First-principles data

[r²SCAN] Sr2Mn2ZnP2O2 (I4/mmm): cell volume per atom = 17 Å3/atom
[r²SCAN] Gd2Ni2Al (Immm) (remark: the magnetic order is undecided): max. atomic moment = 7.14 μ_B, saturation magnetisation μ_0M_s = 0.00 T, unsigned degree of spin polarisation at EF = 0.0 %, magnetic energy difference ΔE = E_other − EFM (lowest-energy other order) = -2 meV per magnetic atom
[r²SCAN] wurtzite-stannite HgCu2GeS4 (Pmn2_1, no. 31): cell volume per atom = 20 Å3/atom [experimental value: HgCu2GeS4 (I-42m): volume 19.84 Å³/atom (diffraction)]
[r²SCAN] Cd2Gd4As5 (P-3m1, no. 164): ρ_calc = 7.52 g cm⁻³, signed distance to the hull of all other phases (positive above) = 52 meV per atom, E_coh = 4.22 eV per atom, N(EF) = 0.23 per eV per atom
[HSE] HgTl2O2 (C2/m, no. 12): calculated smallest direct gap = 1.98 eV
[r²SCAN] Na3V3O12B2 (Cc, no. 9): ρ_calc = 3.28 g cm⁻³, signed distance to the hull of all other phases (positive above) = 69 meV per atom, E_coh = 5.64 eV per atom
[r²SCAN+U] Y2Cr3O12 (R32): ρ_calc = 2.61 g cm⁻³, signed distance to the hull of all other phases (positive above) = 36 meV per atom
[r²SCAN] gadolinium zirconate (Fd-3m, no. 227): calculated smallest direct gap = 3.65 eV
[r²SCAN+U] TiCl2F (Immm, no. 71): max. atomic moment = 0.67 μ_B, saturation magnetisation μ_0M_s = 0.00 T, magnetic energy difference ΔE = E_other − EFM (lowest-energy other order) = -8 meV per magnetic atom
[r²SCAN] CoAgCs2I6 (Fm-3m, no. 225): signed distance to the hull of all other phases (positive above) = 71 meV per atom, E_coh = 2.48 eV per atom
[HSE] Ni3(BO3)2 (Pnnm): calculated band gap Eg = 4.9 eV
[r²SCAN+rVV10] Ga2Ni2S5 (P-3m1, no. 164): ρ_calc = 4.26 g cm⁻³, signed distance to the hull of all other phases (positive above) = 2 meV per atom, E_coh = 4.16 eV per atom
[r²SCAN] potassium copper trifluoride (P4/mbm, no. 127): ρ_calc = 4.00 g cm⁻³, signed distance to the hull of all other phases (positive above) = -32 meV per atom, E_coh = 3.87 eV per atom
[GGA-PBE] CsCoMnO4 (I-4): total magnetic moment per atom = 0.1 μ_B/atom
[r²SCAN] Be2BaSe3 (Cmcm, no. 63): ρ_calc = 4.71 g cm⁻³, signed distance to the hull of all other phases (positive above) = 40 meV per atom, E_coh = 4.25 eV per atom
[r²SCAN+D4] S2Br2Cl2O3 (P-1, no. 2): total magnetic moment per atom = 0.0 μ_B/atom
[r²SCAN] Al2ZnNa2O5 (C2/m, no. 12): ρ_calc = 4.30 g cm⁻³, signed distance to the hull of all other phases (positive above) = 53 meV per atom, E_coh = 5.03 eV per atom
[r²SCAN] GdNa3Cl6 (R-3, no. 148): cell volume per atom = 27 Å3/atom
[r²SCAN+rVV10] In5Au2Ag3Se10 (Cm, no. 8): cell volume per atom = 27 Å3/atom
[r²SCAN+rVV10] CdSrSb2 (P2_1/m, no. 11): cell volume per atom = 30 Å3/atom
[HSE] magnesium thiogallate (I-4, no. 82): calculated smallest direct gap = 3.84 eV
[r²SCAN+U+rVV10] PtMnF6 (R-3, no. 148): ρ_calc = 5.96 g cm⁻³, signed distance to the hull of all other phases (positive above) = -33 meV per atom [experimental value: density 5.64 g/cm³ (LiSbF6 type, powder)]
[GGA-PBE] FeSrK2H6 (Fm-3m, no. 225): cell volume per atom = 13 Å3/atom
[HSE] Au5CsTe3 (P2_1/m, no. 11): calculated smallest direct gap = 1.25 eV
[r²SCAN] AlB2-type niobium diboride (P6/mmm, no. 191): cell volume per atom = 9 Å3/atom
[r²SCANh] CdSrAsH (R-3m, no. 166): E_f = -0.7 eV per atom
[r²SCAN+U] CoFr2O3 (Cm, no. 8): total magnetic moment per atom = 0.0 μ_B/atom
[HSEsol] Au5RbFr4 (P4/m, no. 83): calculated band gap Eg = 0.8 eV
[r²SCAN+rVV10] Fe2CuO2F4 (P2_1/c, no. 14): signed distance to the hull of all other phases (positive above) = 20 meV per atom
[HSE] LuHS2 (Cmc21): calculated band gap Eg = 3.0 eV
[r²SCAN] SnEuF7 (P2_1, no. 4): calculated band gap Eg = 0.9 eV
[GGA-PBE] (H3O)CaF3 (R3c): E_f = -2.3 eV per atom